Simulation summary

GeSiAs2O (space group Cc), -2.4% biaxial strain in the (100) plane / DFT (PBEsol) / longest distance from As to its first shell of neighbours: 2.462 Å / strain normal to the (100) plane: 0.577 %
PbSnSTe (space group R3m), -1% biaxial strain in the (0001) plane / MACE-MPA-0 (machine-learned potential) / energy relative to the unstrained cell: 0.963 meV/atom / mean in-plane stress, positive in tension: -0.495 GPa
CaMnPb2 (space group I-4m2), -1% biaxial strain in the (001) plane / DFT (PBE) / calculated band gap: 0.0 eV
delta-NbN, on the lattice of ZrN / DFT (PBE) / bulk modulus: 175 GPa [expt.: unstrained NbN (Fm-3m): bulk modulus = 292 GPa (single crystal, from measured single-crystal elastic constants)]
L10 AuCu (space group P4/mmm), at 3 GPa / PET-OMat-S (machine-learned potential) / volume: 15 Å³ per atom [expt.: AuCu (P4/mmm) at ambient pressure: volume = 14.39 Å³/atom (diffraction)]
Fe6CoPt (space group P4/mmm) / PET-OMat-S (machine-learned potential) / formation energy: -0.1 eV per atom
HfZrSe4 (space group P4/mmm) / rSCAN / calculated band gap: 0.0 eV
ordered WSe1.5S0.5, 2D sheet / DFT (PBEsol) (remark: doubtful) / ionization potential: 5.1 eV
Hf2NbVGa12 (space group P4mm) / DFT (PBE) / formation energy: -0.3 eV per atom
Cr2Tl (space group I4/mmm), +1.5% uniaxial strain along [001], other dimensions held / DFT (PBEsol) / density of states within about 0.2 eV of the Fermi level: 0.950 states/eV per atom / mean Fermi velocity: 2.937 10⁵ m/s / energy relative to the unstrained cell: 1.519 meV/atom / uniaxial stress, positive in tension: 2.478 GPa
La2AlAs3 (space group P-6m2), at 1.5 GPa / PET-OMAD-S (machine-learned potential) / volume: 25 Å³ per atom
2H-WS2 (space group P63/mmc) / optB88-vdW / elastic constant C13: 11.80 GPa / elastic constant C33: 53.36 GPa / elastic constant C44: 13.99 GPa / Poisson's ratio (Hill average): 0.230
graphite (C) (space group P63/mmc), +3% biaxial strain in the (0001) plane / rVV10 / lattice constant a: 2.544 Å / density: 2.100 g/cm³ / mean distance to the nearest neighbour: 1.469 Å / shortest distance from C to its first shell of neighbours: 1.469 Å / longest distance from C to its first shell of neighbours: 1.469 Å [expt.: C (graphite, P63/mmc): a = 2.461, c = 6.709 Å (undoped, well-annealed natural graphite); unstrained C (lonsdaleite (hexagonal diamond), P63/mmc): density = 3.51 g/cm³ (calculated density)]
BAl5N5P (space group P3m1), +2.4% uniaxial strain along [0001] / PET-OMat-S (machine-learned potential) / energy relative to the unstrained cell: 6.573 meV/atom / uniaxial stress, positive in tension: 8.064 GPa
Sr2BiTaO6 (space group Amm2) / DFT-LDA / hole mass (harmonic mean over directions): 1.909 m_e
ZnCd2Se2Te (space group P3m1) / HSE06@PBE / calculated band gap: 1.2 eV
MgZn2S3 (space group P3m1) / r2SCAN meta-GGA / shear modulus (Hill average): 29.21 GPa / Young's modulus (Hill average): 77.14 GPa / elastic constant C11: 119.7 GPa / elastic constant C12: 50.69 GPa / elastic constant C13: 42.88 GPa
GaBP2 (space group P3m1) / PET-MAD-S 1.6 (machine-learned potential) / volume: 16 Å³ per atom
TaNb4CN4 (space group Amm2) / rev-vdW-DF2 / density of states within about 0.2 eV of the Fermi level: 0.324 states/eV per atom
SiTi (space group Fm-3m), -0.5% biaxial strain in the (001) plane / DFT (PBEsol) / volume: 16 Å³ per atom
SnS2 (space group I4/m), +1.5% uniaxial strain along [001] / GLLB-SC / calculated band gap: 1.2 eV [expt.: unstrained SnS2 (2H polytype, hexagonal layered, P-3m1): band gap = 2.25 eV (single crystal, 300 K, FTIR optical absorption)]
Hf5NbC6 (space group C2/m), +2.4% biaxial strain in the (001) plane, other dimensions held / DFT (PBE) / calculated band gap: 0.0 eV
WMo3Se8 (space group Pm) / rev-vdW-DF2 / formation energy: -0.5 eV per atom
CaZn2O3 (space group P3m1) / r2SCAN meta-GGA / mean electron effective mass: 0.32 electron masses
CuZnO2 (space group P-4m2) / DFT-LDA / density of states within about 0.2 eV of the Fermi level: 0.448 states/eV per atom / mean Fermi velocity: 2.218 10⁵ m/s / spin polarisation near the Fermi level: -79.49 % / largest spin moment on one atom: 0.547 μB
ordered Cd0.8Zn0.2O (space group I4/mmm) / MACE-MPA-0 (machine-learned potential) / shear modulus (Hill average): 44.49 GPa / Young's modulus (Hill average): 119.4 GPa / elastic constant C11: 186.4 GPa / elastic constant C12: 93.89 GPa / elastic constant C13: 97.66 GPa / elastic constant C33: 182.9 GPa
Ge3Si3N8 (space group Pm), +0.75% biaxial strain in the (001) plane / r2SCAN meta-GGA / longest distance from Si to its first shell of neighbours: 1.789 Å / strain normal to the (001) plane: -0.569 %
HfNbN2 (space group P-6m2) / DFT (PBEsol) / density of states within about 0.2 eV of the Fermi level: 0.342 states/eV per atom / mean Fermi velocity: 4.639 10⁵ m/s
pyrochlore La2Ti2O7 (space group Fd-3m), +1% uniaxial strain along [110] / DFT (PBEsol) / volume: 13 Å³ per atom [expt.: unstrained La2Ti2O7 (P21): volume = 12.65 Å³/atom (diffraction)]
TaCd3 (space group Pm-3m), -0.5% biaxial strain in the (001) plane / DFT (PBE) / volume: 20 Å³ per atom
Na2SnCl6 (space group Fm-3m) / DFT (PBE) / volume: 28 Å³ per atom
NiB (space group Pm-3m) / DFT (PBE) / density of states within about 0.2 eV of the Fermi level: 0.459 states/eV per atom / mean Fermi velocity: 5.877 10⁵ m/s / shear modulus (Hill average): 63.96 GPa / Young's modulus (Hill average): 178.2 GPa / elastic constant C11: 338.6 GPa / elastic constant C12: 246.3 GPa